First-principles data

rhombohedral Mg3N2 (space group R-3c), uniaxially strained by +0.5% along [0001]
functional: PBEsol
remark: without LO-TO splitting
highest phonon wavenumber at q = 0 (without LO–TO splitting): 552 cm^-1

orthorhombic YPd (space group Cmcm)
functional: r2SCAN
remark: without LO-TO splitting
highest phonon wavenumber at q = 0 (without LO–TO splitting): 168 cm^-1

Ra2SrHf2O7 (space group I4/mmm), on the lattice of Ba2SrHf2O7
functional: PBEsol
remark: without LO-TO splitting
highest phonon wavenumber at q = 0 (without LO–TO splitting): 786 cm^-1

CaSnSSe (space group Pmm2)
functional: PBEsol
remark: without LO-TO splitting
highest phonon wavenumber at q = 0 (without LO–TO splitting): 202 cm^-1

hexagonal Ti6SeO5 (space group P-62m), biaxially strained by -2% in the (10-10) plane
functional: PBEsol
remark: without LO-TO splitting
highest phonon wavenumber at q = 0 (without LO–TO splitting): 525 cm^-1

tetragonal Hf2MoPd (space group P4/mmm)
functional: r2SCAN
remark: without LO-TO splitting
highest phonon wavenumber at q = 0 (without LO–TO splitting): 206 cm^-1

tetragonal Li2Pd3Zn (space group P4/mmm)
functional: N12
remark: without LO-TO splitting
highest phonon wavenumber at q = 0 (without LO–TO splitting): 452 cm^-1

Mg2CaBN3 (space group P63/mmc), -1.5% biaxial strain in the (0001) plane, other dimensions held
functional: HSE06
remark: without LO-TO splitting
highest phonon wavenumber at q = 0 (without LO–TO splitting): 1844 cm^-1

SnO (space group Pmn21)
functional: LDA
remark: without LO-TO splitting
highest phonon wavenumber at q = 0 (without LO–TO splitting): 480 cm^-1

rhombohedral Ge3Si11 (space group R3m), +2.4% axial strain along [1-100] at fixed cross-section
functional: r2SCAN
remark: without LO-TO splitting
highest phonon wavenumber at q = 0 (without LO–TO splitting): 496 cm^-1

ZrTiS6 (space group Pm), +1.8% shear strain between [010] and [001]
functional: HSE06+D3(BJ)
remark: without LO-TO splitting
highest phonon wavenumber at q = 0 (without LO–TO splitting): 592 cm^-1

tetragonal Cs2ThBr5I (space group I4mm)
functional: PET-MAD-S 1.6 (machine-learned potential)
remark: without LO-TO splitting
highest phonon wavenumber at q = 0 (without LO–TO splitting): 180 cm^-1

NaLiO2 (space group P63/mmc)
functional: r2SCAN
remark: without LO-TO splitting
highest phonon wavenumber at q = 0 (without LO–TO splitting): 876 cm^-1

monoclinic HgMoO4 (space group C2/c)
functional: r2SCAN
remark: without LO-TO splitting
highest phonon wavenumber at q = 0 (without LO–TO splitting): 932 cm^-1

orthorhombic BaH2
functional: r2SCAN
remark: without LO-TO splitting
highest phonon wavenumber at q = 0 (without LO–TO splitting): 982 cm^-1

tetragonal LiK2AgO2 (space group I4/mmm)
functional: PET-OMat-S (machine-learned potential)
remark: without LO-TO splitting
highest phonon wavenumber at q = 0 (without LO–TO splitting): 790 cm^-1

Zr2Al (space group I4/mcm), +3% uniaxial strain along [100]
functional: r2SCAN
remark: without LO-TO splitting
highest phonon wavenumber at q = 0 (without LO–TO splitting): 368 cm^-1

NaLi4NBr2 (space group R-3m)
functional: PBEsol
remark: without LO-TO splitting
highest phonon wavenumber at q = 0 (without LO–TO splitting): 669 cm^-1

hexagonal CsLuO2 (space group P63/mmc)
functional: r2SCAN
remark: without LO-TO splitting
highest phonon wavenumber at q = 0 (without LO–TO splitting): 485 cm^-1

Cs2Ga2BrCl5 (space group P1)
functional: PBEsol
remark: without LO-TO splitting
highest phonon wavenumber at q = 0 (without LO–TO splitting): 356 cm^-1

rhombohedral MgPb2Sn2Se5 (space group R3m), fixed MgCd2Sn2Se5 cell
functional: r2SCAN
remark: without LO-TO splitting
highest phonon wavenumber at q = 0 (without LO–TO splitting): 258 cm^-1

AlVO4 (space group F-43m)
functional: PET-MAD-S 1.6 (machine-learned potential)
remark: without LO-TO splitting
highest phonon wavenumber at q = 0 (without LO–TO splitting): 1016 cm^-1

CsRbK2Au2Sb2 (space group Pm)
functional: PBEsol
remark: without LO-TO splitting
highest phonon wavenumber at q = 0 (without LO–TO splitting): 180 cm^-1

zinc-blende InN
functional: PBEsol
remark: without LO-TO splitting
highest phonon wavenumber at q = 0 (without LO–TO splitting): 451 cm^-1
experiment: InN (F-43m): highest zone-centre phonon 457 cm⁻¹ (film, Raman scattering)

cubic Ti2NbCu (space group Fm-3m)
functional: HSE06
remark: without LO-TO splitting
highest phonon wavenumber at q = 0 (without LO–TO splitting): 233 cm^-1

HfMoGe (space group Pnma), +1% biaxial strain in the (010) plane, other dimensions held
functional: SevenNet-0 (machine-learned potential)
remark: without LO-TO splitting
highest phonon wavenumber at q = 0 (without LO–TO splitting): 228 cm^-1

tetragonal TaVSi2P2 (space group P4mm), fixed TaVSi2As2 cell
functional: r2SCAN
remark: without LO-TO splitting
highest phonon wavenumber at q = 0 (without LO–TO splitting): 443 cm^-1

tetragonal MgTaPt2 (space group P4/mmm)
functional: PBEsol
remark: without LO-TO splitting
highest phonon wavenumber at q = 0 (without LO–TO splitting): 291 cm^-1

cubic Ta3Pd (space group Pm-3n)
functional: PBEsol
remark: without LO-TO splitting
highest phonon wavenumber at q = 0 (without LO–TO splitting): 246 cm^-1

tetragonal Cu3AsTe4 (space group I-42m), uniaxially strained by -1% along [100]
functional: r2SCAN
remark: without LO-TO splitting
highest phonon wavenumber at q = 0 (without LO–TO splitting): 193 cm^-1

orthorhombic Cs2K2TiTe4 (space group C222)
functional: PBEsol
remark: without LO-TO splitting
highest phonon wavenumber at q = 0 (without LO–TO splitting): 284 cm^-1

tetragonal PtAl4 (space group I4/mmm)
functional: LDA
remark: without LO-TO splitting
highest phonon wavenumber at q = 0 (without LO–TO splitting): 335 cm^-1